In the lab, La4 O12 Ti3 (R-3) shows a band gap of 3.95 eV (powder, diffuse reflectance onset). When rhombohedral La4 O12 Ti3 (R-3) is calculated with PBE0, the calculated band gap is 5.27 eV.
We ran HSE06 on BaSrZn2Sn2 (P-3m1) (remark: doubtful: it includes the strain energy of another functional's geometry) and found that its formation energy is -0.59 eV/atom.